Within GGA-PBE, a beryllium atom occupying an aluminum lattice site (Be_Al) (site 1 of 3) in Ga3Al3AsP5 [P1] (1 of 9 replaced) is found to have a cell parameter a of 5.501 angstrom, a lattice constant b of 6.746 angstrom, a lattice constant c of 7.803 angstrom, an average bond length at the dopant site (4 nearest neighbors) of 2.216 angstrom and a relative change in mean atomic volume of -1.664 %. A silver atom occupying a cadmium lattice site (Ag_Cd) in CdAs2 [I4122] (1 of 8 replaced) was studied in r²SCAN, where its cell parameter a equals 8.041 angstrom, its lattice constant c equals 4.696 angstrom, its average bond length at the dopant site (4 nearest neighbors) equals 2.660 angstrom and its relative change in mean atomic volume equals -0.606 %. Within PBE+D3(BJ), Al4Se3S [P3m1] is found to have a cell parameter a of 3.685 angstrom and a lattice constant c of 16.18 angstrom. Within GGA-PBEsol, a tellurium atom occupying a selenium lattice site (Te_Se) in ZrTiCSe [R3m] (1 of 7 replaced) is found to have a cell parameter a of 3.364 angstrom, a lattice constant c of 18.34 angstrom, an average bond length at the dopant site (6 nearest neighbors) of 2.790 angstrom and a relative change in mean atomic volume of 1.768 %. Experimentally, Ti (α, hcp, P63/mmc) has a density of 4.51 g/cm³ (293 K). Ti [Cmcm] was studied in GGA-PBEsol, where its cell parameter a equals 2.895 angstrom, its lattice constant b equals 5.014 angstrom, its lattice constant c equals 4.584 angstrom, its density equals 4.779 g cm⁻³, its average nearest-neighbor distance equals 2.836 angstrom and its mean separation ⟨d⟩ between titanium and its 12 closest neighbors equals 2.866 angstrom. A 2D form of W2Mo2S5Se3 was studied in r²SCAN, where its cell parameter a equals 3.234 angstrom, its lattice constant b equals 11.20 angstrom and its distance between the outermost atomic planes equals 3.307 angstrom. Te substituting for As (site 1 of 3) in AlBAs2 [I212121] (1 in 16) was studied in GGA-PBEsol, where its cell parameter a equals 5.321 angstrom, its lattice constant b equals 5.429 angstrom, its lattice constant c equals 20.02 angstrom, its average bond length at the dopant site (2 nearest neighbors) equals 2.333 angstrom and its relative change in mean atomic volume equals 1.214 %. A zinc atom occupying an indium lattice site (Zn_In) (site 1 of 2) in InGaP2 [R3m] (1 of 8 replaced) was studied in GGA-PBEsol, where its cell parameter a equals 3.965 angstrom, its lattice constant c equals 39.26 angstrom, its average bond length at the dopant site (4 nearest neighbors) equals 2.339 angstrom and its relative change in mean atomic volume equals -1.905 %. A magnesium atom occupying an aluminum lattice site (Mg_Al) (site 1 of 3) in GaAl3N4 [Pm] (1 of 12 replaced) was studied in r²SCAN, where its cell parameter a equals 5.043 angstrom, its lattice constant b equals 3.138 angstrom, its lattice constant c equals 5.458 angstrom, its average bond length at the dopant site (4 nearest neighbors) equals 2.042 angstrom and its relative change in mean atomic volume equals 1.413 %. A nitrogen atom occupying a carbon lattice site (N_C) (site 1 of 2) in Si2CGe [P3m1] (1 of 8 replaced) was studied in GGA-PBEsol, where its cell parameter a equals 3.456 angstrom, its lattice constant c equals 11.68 angstrom, its average bond length at the dopant site (4 nearest neighbors) equals 2.046 angstrom and its relative change in mean atomic volume equals 0.333 %. A sulfur atom occupying a tellurium lattice site (S_Te) in Ga2TeSe [P-6m2] (1 of 8 replaced) was studied in PBE+D3(BJ), where its cell parameter a equals 3.904 angstrom, its lattice constant c equals 16.41 angstrom, its average bond length at the dopant site (3 nearest neighbors) equals 2.390 angstrom and its relative change in mean atomic volume equals -1.681 %. Within GGA-PBEsol, Ga substituting for Cd in CdIn2O4 [I41/amd] (1 in 4) is found to have a cell parameter a of 6.461 angstrom, a lattice constant c of 9.199 angstrom, an average bond length at the dopant site (4 nearest neighbors) of 1.948 angstrom and a relative change in mean atomic volume of -1.612 %. Within PBE+D3(BJ), In3GaTe2Se2 [P3m1] is found to have a cell parameter a of 4.124 angstrom and a lattice constant c of 16.90 angstrom. As measured, ZnTe (F-43m) has a = 6.104 Å (300 K) and a density of 5.641 g/cm³ (sphalerite type, 298 K, X-ray diffraction). ZnTe [F-43m] was studied in GGA-PBEsol, where its cell parameter a equals 6.057 angstrom, its density equals 5.767 g cm⁻³, its average nearest-neighbor distance equals 2.623 angstrom and its mean separation ⟨d⟩ between zinc and its 4 closest neighbors equals 2.623 angstrom. Within GGA-PBEsol, InBAl2Sb4 [Pmm2] is found to have a cell parameter a of 4.204 angstrom, a lattice constant b of 8.548 angstrom and a lattice constant c of 6.055 angstrom. Measurements on CsPbBr3 (Pm-3m) find a = 5.87 Å (diffraction). Measurements on CsPbBr3 (orthorhombic, Pnma) find a density of 4.86 g/cm³. cubic CsPbBr3 [Pm-3m] was studied in GGA-PBEsol, where its cell parameter a equals 5.868 angstrom, its density equals 4.766 g cm⁻³, its average nearest-neighbor distance equals 3.177 angstrom and its mean separation ⟨d⟩ between bromine and its 2 closest neighbors equals 2.934 angstrom. An oxygen atom occupying a nitrogen lattice site (O_N) (site 1 of 2) in Hf5CN4 [R-3m] (25% O doping) was studied in GGA-PBEsol, where its cell parameter a equals 3.203 angstrom, its lattice constant c equals 38.92 angstrom, its average bond length at the dopant site (6 nearest neighbors) equals 2.312 angstrom and its relative change in mean atomic volume equals 0.169 %. A thin (010)-oriented layer of RhSi (thickness ≈ 9 Å) was studied in GGA-PBE, where its cell parameter a equals 4.607 angstrom, its lattice constant b equals 5.537 angstrom, its average nearest-neighbor distance equals 2.389 angstrom and its distance between the outermost atomic planes equals 7.513 angstrom. An indium atom occupying a germanium lattice site (In_Ge) (site 2 of 2) in Ge2Sb2Te5 [Cm] (1 of 8 replaced) was studied in GGA-PBEsol, where its cell parameter a equals 13.35 angstrom, its lattice constant b equals 6.051 angstrom, its lattice constant c equals 9.409 angstrom, its average bond length at the dopant site (6 nearest neighbors) equals 3.036 angstrom and its relative change in mean atomic volume equals 0.116 %. Sb substituting for Ge in ilmenite-type ZnGeO3 [R-3] (1 in 8) was studied in GGA-PBE, where its cell parameter a equals 5.109 angstrom, its lattice constant c equals 14.20 angstrom, its average bond length at the dopant site (6 nearest neighbors) equals 2.060 angstrom and its relative change in mean atomic volume equals 3.396 %. Within PBE+D3(BJ), a bromine atom occupying a selenium lattice site (Br_Se) (site 1 of 3) in NbMoSSe3 [P3m1] (1 of 12 replaced) is found to have a cell parameter a of 3.319 angstrom, a lattice constant c of 12.34 angstrom, an average bond length at the dopant site (3 nearest neighbors) of 2.584 angstrom and a relative change in mean atomic volume of -0.828 %. S substituting for Sb in AgCdSb [F-43m] (1 in 8) was studied in GGA-PBE, where its cell parameter a equals 6.656 angstrom, its average bond length at the dopant site (4 nearest neighbors) equals 2.815 angstrom and its relative change in mean atomic volume equals -1.227 %. Within GGA-PBE, chalcostibite-type CuSbSe2 is found to have a cell parameter a of 6.462 angstrom, a lattice constant b of 4.045 angstrom, a lattice constant c of 15.04 angstrom, a density of 5.799 g cm⁻³, an average nearest-neighbor distance of 2.478 angstrom and a closest atom–atom distance of 2.418 angstrom. Within GGA-PBEsol, CdSnPAs [R3m] is found to have a cell parameter a of 4.247 angstrom and a lattice constant c of 20.61 angstrom.